HSE06@PBE gives SiMoN$_{2}$F$_{4}$ (Amm2, No. 38) a calculated lowest direct band-gap energy E$_{dir}$ of 3.796 eV.
PBE+D3(BJ) gives TaPt$_{3}$S$_{2}$Se$_{6}$ (Pm, No. 6) an enthalpy of formation of -0.47 eV atom⁻¹.
rigid-ion Morse (force field) predicts that barium strontium zirconium oxide (BaSrZr$_{2}$O$_{6}$) (Amm2, No. 38) (remark: doubtful) has an elastic stiffness coefficient c$_{44}$ of 75.59 GPa, a Poisson's ratio (Hill) of 0.263, an isotropic aggregate V$_{P}$ of 7.429 km/s, a transverse sound velocity v$_{t}$ of the polycrystalline aggregate of 4.211 km/s and a θ$_{D}$ from elastic constants of 570.7 K.
PBE+rVV10L predicts that the Ag-Pd-Ni-Sn compound Ag$_{4}$PdNiSn$_{2}$ (Pm, No. 6) ((001) biaxial strain, ε = +1%) has a DOS near E$_{F}$ (about ±0.2 eV) of 0.406 states/eV per atom.
DFT (PBEsol) gives the Co-Ir compound CoIr (P$\bar{3}$m1, No. 164) a DOS near E$_{F}$ (about ±0.2 eV) of 1.032 states/eV per atom, a spin polarization around the Fermi energy of -9.60 % and a maximum spin magnetic moment on a single atom of 1.731 μB.
DFT-LDA predicts that Ba2TiNbO6 (P4/mmm) (remark: doubtful: it includes the strain energy of another functional's geometry) has an enthalpy of formation of -3.55 eV atom⁻¹.
HSE06 hybrid DFT predicts that yttrium scandium nitride (YScN$_{2}$) (P4/mmm, No. 123) (under uniaxial strain of -1% in the [110] direction) (remark: doubtful: the step to a band edge, which was taken from another method's bands, may not hold here) has a calculated band gap of 0.91 eV.
DFT (PBE) predicts that γ′-Ni3Al (Pm-3m) has an atomic volume of 11.3 Å^3/atom.
r2SCAN meta-GGA gives lead hafnium tin sulfide (Pb$_{3}$HfSn$_{2}$S$_{9}$) (Cmmm, No. 65) a theoretical density of 5.829 g cm⁻³, a mean NN distance of 2.580 Å, a lattice parameter a of 6.971 Å, a b-axis lattice constant of 22.10 Å, a lattice parameter c of 4.903 Å and a ⟨d⟩ from the Sn site to its 6 NNs of 2.536 Å.
DFT (PBE) gives SnCSi (P3m1, No. 156) an atomic volume of 17.8 Å^3/atom.
DFT-LDA predicts that SbNbO4 (P21/c) (started as P-1) has a calculated band gap of 2.16 eV. In the lab, SbNbO4 (Pna21) shows a band gap of 3.1 eV (powder).
DFT (PBE) predicts that MoNbCN (R3m) (at 3 GPa) has a DOS near E$_{F}$ (about ±0.2 eV) of 0.385 states/eV per atom and a ⟨v$_{F}$⟩ of 5.284 10⁵ m/s.
PBE+D3(BJ) predicts that InGaTe2 (R3m) has an enthalpy of formation of -0.27 eV atom⁻¹.
PET-OMat-S (machine-learned potential) predicts that PbSb2O6-type SrSb2O6 (P-31m) has an atomic volume of 15.1 Å^3/atom. Experiment gives SrSb2O6 (P-31m) a volume of 14.35 Å³/atom (294 K, diffraction).
MACE-MPA-0+D3(BJ) (machine-learned potential) predicts that tungsten molybdenum telluride (W$_{3}$MoTe$_{8}$) (Pmm2, No. 25) has a wavenumber of the lowest-lying optical phonon at the Brillouin zone centre (negative if imaginary) of 19.33 cm⁻¹.
r2SCAN meta-GGA gives scandium tantalum oxide (ScTaO$_{4}$) (P$\bar{4}$m2, No. 115) (constrained to the YTaO$_{4}$ lattice) a calculated lowest direct band-gap energy E$_{dir}$ of 3.124 eV.
DFT (PBEsol) gives GeSiSb$_{2}$O (Cc, No. 9) (under uniaxial strain of -1% in the [001] direction) a calculated band gap of 0.00 eV.
PBE0@PBE gives SnGeN$_{2}$ (Ima2, No. 46) ((001) biaxial strain, ε = +0.5%) a calculated lowest direct band-gap energy E$_{dir}$ of 2.846 eV.
LDA (VWN) predicts that wurtzite ZnSe (remark: doubtful: it includes the strain energy of another functional's geometry) has an E − E$_{ZB}$ of 4.81 meV/atom.
DFT (PBE) gives manganese zinc telluride (MnZnTe$_{2}$) (Cm, No. 8) ((010) biaxial strain, ε = -0.75%) a maximum spin magnetic moment on a single atom of 4.020 μB, an E(ε) − E(0) of 0.893 meV/atom and a mean in-plane stress (negative in compression) of -0.532 GPa.
PBE+D3(BJ) predicts that GaAlSeS (P3m1) (+1.2% biaxial strain in the (0001) plane) (remark: without LO-TO splitting) has a top zone-centre optical mode of 468 cm⁻¹.
WC predicts that the Pt-Al compound Pt$_{2}$Al$_{3}$ (P$\bar{3}$m1, No. 164) (at 15 GPa) has an atomic volume of 14.9 Å^3/atom.
DFT (PBEsol) gives potassium iron chloride (KFeCl$_{3}$) (Pnma, No. 62) ((010) biaxial strain, ε = -1.5%) a net spin moment of 0.80 μ_B/atom.
DFT (PBEsol) predicts that NdOCl (Cmme) (on the lattice of NdOBr) has a mean NN distance of 2.588 Å and a ⟨d⟩ from the Cl site to its 18 NNs of 3.531 Å.
DFT (PBEsol) predicts that Mg$_{3}$CdSnSiO$_{8}$ (R3m, No. 160) has a lattice parameter a of 6.063 Å, a lattice parameter c of 14.62 Å, a theoretical density of 4.927 g cm⁻³ and a mean NN distance of 1.890 Å.
GFN1-xTB (tight binding) predicts that Ag (Im$\bar{3}$m, No. 229) has an elastic stiffness coefficient c$_{11}$ of 98.24 GPa, an elastic stiffness coefficient c$_{12}$ of 114.7 GPa and an elastic stiffness coefficient c$_{44}$ of 45.66 GPa.
PW91 gives Pb2SnSe3 (P-3m1) (remark: doubtful: the gap is so narrow that the bands may be crossed or inverted) a calculated band gap of 0.08 eV. In experiments on Pb2SnSe3 (alloy, Fm-3m), the band gap is 0.1 eV (film, doped, 2 K, infrared Landau-level magneto-spectroscopy).
GFN1-xTB (tight binding) predicts that α-Si$_{3}$N$_{4}$ (P31c, No. 159) has an electron band mass of 0.88 m₀. Experiment gives Si3N4 (amorphous) an electron mass of 0.5 m_e (film, approximate value).
PBE+D3(BJ) gives W3VS8 (Imm2) (+0.5% uniaxial strain along [100]) an atomic volume of 17.2 Å^3/atom.
DFT (PBE) gives cadmium manganese zinc telluride (Cd$_{2}$MnZnTe$_{4}$) (Cm, No. 8) a hole effective mass (harmonic mean over directions) of 0.160 m₀.
DFT (PBEsol) predicts that the Ti-Pd-Zn compound Ti$_{2}$PdZn (P4/mmm, No. 123) (biaxially strained by -3% in the (001) plane, cell otherwise fixed) (remark: without LO-TO splitting) has a top zone-centre optical mode of 279 cm⁻¹.
DFT (PBEsol) gives Sc$_{2}$InB$_{2}$N$_{5}$ (Immm, No. 71) an atomic volume of 9.8 Å^3/atom.